DFT results

DFT (PBE) predicts that Ca<sub>2</sub>O<sub>6</sub>SbY [P2<sub>1</sub>/c] has a volume of 13 A^3/atom.

DFT (r2SCAN) predicts that KO<sub>3</sub>P [P2<sub>1</sub>2<sub>1</sub>2<sub>1</sub>] has a volume of 16 A^3/atom. As measured, KO3P (Pnma) has a volume of 17.11 Å³/atom (diffraction).

DFT (r2SCAN) gives Fe<sub>3</sub>Ga<sub>2</sub>Ir<sub>3</sub> [R-3m] an E<sub>form</sub> of -0.3 eV atom⁻¹.

DFT (r2SCAN) predicts that COTm<sub>2</sub> [C2/c] has a density of 10.62 g cm⁻³ and a density of states at the Fermi level of 0.046 per eV per atom.

r2SCAN+rVV10 gives INTh [P4/nmm] a density of 7.92 g cm⁻³, an energy relative to competing phases of -370 meV atom⁻¹ and a cohesive energy E<sub>c</sub> of 6.29 eV atom⁻¹.

DFT (r2SCAN) gives Mg<sub>2</sub>SiZn<sub>3</sub> [P6<sub>3</sub>/mmc] an E<sub>form</sub> of 0.0 eV atom⁻¹.

r2SCAN+rVV10 predicts that Cs2Rb2BiH [Cmc21] (gap: HSE06, wavelength: 589, thickness: 500) has a calculated E<sub>P</sub> at the smallest direct gap of 1.11 eV.

DFT (r2SCAN) gives C<sub>3</sub>Re<sub>2</sub>Ta<sub>3</sub> [I4/mmm] an E<sub>form</sub> of -0.6 eV atom⁻¹.

DFT (r2SCAN) predicts that Au<sub>7</sub>Pd<sub>2</sub>Sc [Cmmm] has a modulus of elasticity in shear of 34 GPa and an E of 95 GPa.

DFT (r2SCAN) gives B<sub>2</sub>NaNbO<sub>6</sub> [P-31c] a calculated E<sub>gap</sub> of 3.7 eV.

DFT (PBE) predicts that As<sub>2</sub>O<sub>3</sub> [P2<sub>1</sub>/c] has a volume of 19 A^3/atom. Experimentally, it has a volume of 16.56 Å³/atom (diffraction).

DFT (r2SCAN) gives CaY3N3 [Pm-3m] a density of 4.90 g cm⁻³, an energy relative to competing phases of 331 meV atom⁻¹, a cohesive energy E<sub>c</sub> of 5.46 eV atom⁻¹ and a density of states at the Fermi level of 0.08 per eV per atom.

DFT (r2SCAN) gives F<sub>7</sub>HfY [P2<sub>1</sub>/m] a magnetic moment of 0.0 Bohr magnetons per atom.

DFT (PBE) gives N<sub>3</sub>UV [Pnma] a density of 10.06 g cm⁻³, an energy relative to competing phases of 136 meV atom⁻¹, a cohesive energy E<sub>c</sub> of 6.62 eV atom⁻¹ and a density of states at the Fermi level of 0.63 per eV per atom.

r2SCAN+D4 gives H<sub>3</sub>IO<sub>2</sub> [Cm] an E<sub>form</sub> of -0.8 eV atom⁻¹.

r2SCAN+rVV10 predicts that Be<sub>4</sub>F<sub>6</sub>O [P6mm] has a density of 2.38 g cm⁻³ and a cohesive energy E<sub>c</sub> of 5.55 eV atom⁻¹.

r2SCAN+U gives CsFe2O4 [I-4] a maximum on-site magnetic moment of 3.69 μB, a spontaneous magnetization of 0.09 T and a magnetic energy difference ΔE = E<sub>other</sub> − E<sub>FM</sub> (lowest-energy other order) of -131 meV per magnetic atom.

r2SCAN+rVV10 predicts that Rh2S3 [Pbcn] has an E<sub>form</sub> of -0.6 eV atom⁻¹. In experiments on it, the formation enthalpy is -260 kJ/mol (298 K, thermochemical tables).

hybrid DFT (HSE06) predicts that BiI<sub>3</sub>Sc<sub>2</sub>Se<sub>3</sub> [P2<sub>1</sub>/m] has a calculated E<sub>gap</sub> of 2.2 eV.

DFT (r2SCAN) predicts that LaPPt [P6<sub>3</sub>/mmc] has a density of 9.52 g cm⁻³, a cohesive energy E<sub>c</sub> of 5.89 eV atom⁻¹ and a density of states at the Fermi level of 0.28 per eV per atom.

r2SCAN+rVV10 gives AlI<sub>6</sub>V [C2/m] a maximum on-site magnetic moment of 2.12 μB, a spontaneous magnetization of 0.00 T and a magnetic energy difference ΔE = E<sub>other</sub> − E<sub>FM</sub> (lowest-energy other order) of -1 meV per magnetic atom.

DFT (r2SCAN) gives LaLuO<sub>6</sub>Sc<sub>2</sub> [P2<sub>1</sub>/m] an E<sub>form</sub> of -3.8 eV atom⁻¹.

DFT (r2SCAN) gives I<sub>2</sub>Sr [Pbca] a magnetic moment of 0.0 Bohr magnetons per atom.

r2SCAN+rVV10 gives Br<sub>3</sub>CsCu [C222<sub>1</sub>] a density of 4.84 g cm⁻³ and an energy relative to competing phases of 5 meV atom⁻¹.

DFT (r2SCAN) predicts that CrB-type SiSr has an E<sub>form</sub> of -0.5 eV atom⁻¹. In experiments on it, the formation enthalpy is -103.4 kJ/mol (powder, 298 K, Knudsen effusion mass spectrometry and weight loss).

r2SCAN+rVV10 gives MnSe<sub>3</sub>Th [Cmcm] a magnetic moment of 0.0 Bohr magnetons per atom.

r2SCAN+U gives CdNi2O3 [P-3m1] a calculated lowest direct bandgap of 1.61 eV.

DFT (r2SCAN) gives TiFe2NiSi3 [C2/m] (no spin) a density of 5.89 g cm⁻³, a cohesive energy E<sub>c</sub> of 4.92 eV atom⁻¹ and a density of states at the Fermi level of 0.449 per eV per atom.

hybrid DFT (HSE06) predicts that CaMgN<sub>4</sub>Zr<sub>2</sub> [R-3m] has a calculated lowest direct bandgap of 2.58 eV.

DFT (r2SCAN) predicts that rock-salt GdS has a density of 7.20 g cm⁻³, an energy relative to competing phases of -246 meV atom⁻¹, a cohesive energy E<sub>c</sub> of 5.76 eV atom⁻¹ and a density of states at the Fermi level of 0.45 per eV per atom. As measured, it has a density of 7.26 g/cm³ (cubic) and a cohesive energy of 266 kcal/mol (mass spectrometry).

r2SCAN+U+rVV10 predicts that Cl<sub>5</sub>CoW [C2/m] has an E<sub>form</sub> of -1.1 eV atom⁻¹.

DFT (r2SCAN) gives BaC<sub>4</sub>CdCu<sub>2</sub>N<sub>4</sub> [P4/mmm] an E<sub>form</sub> of 0.0 eV atom⁻¹.